DFT results

1. Li2CoMn3O8 in R3m, +1% biaxial strain in the (0001) plane, other dimensions held: PBEsol+U maximum atom-resolved spin moment 3.068 μ_B
2. MnSb2F12 in P-1, no. 2: HSE06 maximum atom-resolved spin moment 4.648 μ_B
3. EuFe4Sb12 in Im-3: PBE+U maximum atom-resolved spin moment 6.760 μ_B
4. Ni-diopside (NiCaSi2O6), +1% uniaxial strain parallel to [001]: r²SCAN maximum atom-resolved spin moment 1.714 μ_B
5. lithium titanium iron oxide Li4Ti5Fe3O16 in Cm, no. 8: PBE+U maximum atom-resolved spin moment 4.270 μ_B
6. strontium chromium manganese oxide Sr3CrMn2O9 in R3m, no. 160: r²SCAN maximum atom-resolved spin moment 2.780 μ_B
7. europium zinc tungsten oxide EuZnW2O8 in P2/c, no. 13: PBE+U maximum atom-resolved spin moment 6.710 μ_B
8. barium cobalt fluoride BaCoF4 in Cmc21, no. 36, (001) biaxial strain, ε = +1%: LDA maximum atom-resolved spin moment 2.650 μ_B; vs lab value: unstrained BaCoF4 (Cmc21): ordered moment = 3.4 μB (for Co, 4.7 K)
9. LiCa2Fe2 intermetallic in C2/c, no. 15: PBE maximum atom-resolved spin moment 2.410 μ_B
10. barium strontium chromium oxide Ba2SrCr3O9 in P1, no. 1: PBE+U maximum atom-resolved spin moment 2.140 μ_B
11. NiPS3 in C2/m: r2SCAN+rVV10 maximum atom-resolved spin moment 1.411 μ_B; vs lab value: ordered moment = 1.05 μB (monoclinic layered honeycomb, for Ni, quoted from earlier experiment)
12. Fe4Nb4Si7 in I4/mmm: PBE maximum atom-resolved spin moment 0.640 μ_B
13. spinel cadmium dichromium tetraoxide in Fd-3m, no. 227, moments aligned ferromagnetically: PBE+U maximum atom-resolved spin moment 2.552 μ_B
14. CoGeCrO4 in Pnma: r²SCAN maximum atom-resolved spin moment 3.630 μ_B
15. NaLiMn4S8 in F-43m, +1% biaxial strain in the (110) plane: PBEsol maximum atom-resolved spin moment 2.527 μ_B, total energy per atom referenced to zero strain 0.914 meV per atom, average in-plane stress (tensile positive) 0.892 GPa
16. magnesium cobalt oxide MgCoO2 in Pmn21, no. 31, (010) biaxial strain, ε = +1%: PBEsol maximum atom-resolved spin moment 2.350 μ_B, total energy per atom referenced to zero strain 0.977 meV per atom, average in-plane stress (tensile positive) 1.462 GPa